bromellite (beryllium oxide), shear strain of +4.5% between the [1-100] and [11-20] directions by PBEsol+D3(BJ) -> static dielectric constant κ 6.9; vs measured: unstrained BeO (P63mc): static permittivity 6.9
InBrI2 (P-1) by HSE06+D3 (remark: without LO-TO splitting) -> highest Γ-point phonon frequency 225 cm-1
InGa2PBi2 (P3m1) by PBEsol (remark: without LO-TO splitting) -> highest Γ-point phonon frequency 317 cm-1
BaSrCaF6 (Imm2) by PBEsol -> theoretical Eg^dir 6.835 eV
Al5As2Sb3 (R-3m) by PBEsol -> cell volume per atom 21.0 Å^3/atom
ZrTiSi2 (Amm2) by r2SCAN -> calculated density 4.973 g/cm3, mean nearest-neighbor separation 2.529 Å, average bond length from Zr to its 7 closest atoms 2.723 Å, average bond length from Ti to its 7 closest atoms 2.713 Å
lead sesquioxide (Pb2O3) (R-3) by SevenNet-0 (machine-learned potential) -> cell volume per atom 17.3 Å^3/atom; vs measured: Pb2O3 (P21/c): volume 15.28 Å³/atom (diffraction)
TlCuHfSe3 (Cmcm) by PBEsol -> theoretical Eg^dir 0.371 eV
NiAs-type scandium monotelluride (P63/mmc), under uniaxial strain of +3% in the [11-20] direction by HSE06 -> cell volume per atom 25.7 Å^3/atom
Cs2CaMgAs2 (P-4m2) by HSE06 -> theoretical Eg^dir 1.979 eV
MgYIr4 (F-43m) by PET-MAD-S 1.6 (machine-learned potential) -> longitudinal acoustic velocity (polycrystalline average) 4.604 km s⁻¹, aggregate shear-wave velocity VS 2.323 km s⁻¹, Debye temperature ΘD from the average sound velocity 300.9 K
Mg3TiRh4 (P4/mmm) by PET-OMat-S (machine-learned potential) (remark: without LO-TO splitting) -> highest Γ-point phonon frequency 332 cm-1
silver arsenate (Ag3AsO4) (P-43n), biaxially strained by +3% in the (001) plane, cell otherwise fixed by HSE06 -> theoretical Eg^dir 1.411 eV; vs measured: unstrained Ag3AsO4 (P-43n): band gap 1.6 eV (powder)
CuCd2GaSe4 (I-4) by PBEsol -> Hill shear modulus 21.20 GPa, VRH Young's modulus 56.94 GPa, elastic stiffness constant C11 78.78 GPa, elastic stiffness constant C12 52.31 GPa, elastic stiffness constant C13 51.69 GPa, elastic stiffness constant C33 74.61 GPa
L12 MnNi3 (Pm-3m), under uniaxial strain of -2% in the [001] direction by HSE06 -> lowest optical-branch frequency at the BZ center (negative for an imaginary mode) 199.1 cm-1
SrMn2Bi2 (I4/mmm), at p = 0.5 GPa by r2SCAN -> cell volume per atom 28.0 Å^3/atom
monoclinic ZrO2 (P21/c) by BEEF-vdW -> cell volume per atom 12.1 Å^3/atom; vs measured: volume 11.70 Å³/atom (diffraction)
Sn7C (P-43m) by TM -> cell volume per atom 29.1 Å^3/atom
CsRbCd2Bi2 (P4mm), on the lattice of CsRbMg2Bi2 by PBEsol -> lowest optical-branch frequency at the BZ center (negative for an imaginary mode) 20.17 cm-1
NaCaClBr2 (Cmcm) by PBEsol -> electron effective mass m* 0.34 m₀
NaScO2 (R-3m), at p = 12 GPa by r2SCAN (remark: without LO-TO splitting) -> highest Γ-point phonon frequency 778 cm-1
Zr3V3SiAs2 (P-62m) by PBEsol (remark: without LO-TO splitting) -> highest Γ-point phonon frequency 431 cm-1
Sn4CdS3Se2 (I4mm), at the lattice parameters of Pb4CdS3Se2 by SevenNet-0 (machine-learned potential) -> lowest optical-branch frequency at the BZ center (negative for an imaginary mode) -114.7 cm-1
IrPS (Pmn21) by PET-OMat-S+D3(BJ) (machine-learned potential) -> heat of formation -0.82 eV atom⁻¹
Cr2Mn3Al (P4/mmm), at p = 20 GPa by HSE06 -> DOS near EF (about ±0.2 eV) 0.231 states/eV per atom
Zn2STe (P3m1), under uniaxial strain of +2% in the [11-20] direction by r2SCAN -> cell volume per atom 24.2 Å^3/atom
Cu2HgSiSTe3 (Cm) by PBEsol -> heat of formation -0.15 eV atom⁻¹
YLuO3 (R32), on the lattice of YScO3 by HSE06 -> theoretical band-gap energy 6.18 eV
Li2MgZnAs2 (P-4m2), (2,2) superlattice by r2SCAN -> heat of formation -0.77 eV atom⁻¹
LaYBiTe (Cm) by r2SCAN -> DOS near EF (about ±0.4 eV) 0.479 states/eV per atom
strontium oxide (SrO) (P63/mmc), at the lattice parameters of BaO by MN12-SX -> theoretical Eg^dir 3.197 eV; vs measured: SrO (Fm-3m): smallest direct gap 5.79 eV (at X, at an unstated temperature, by optical measurements, on a single crystal)
BaScSe2F (P4/mmm), at the lattice parameters of BaScS2F by r2SCAN0+SOC -> theoretical band-gap energy 2.44 eV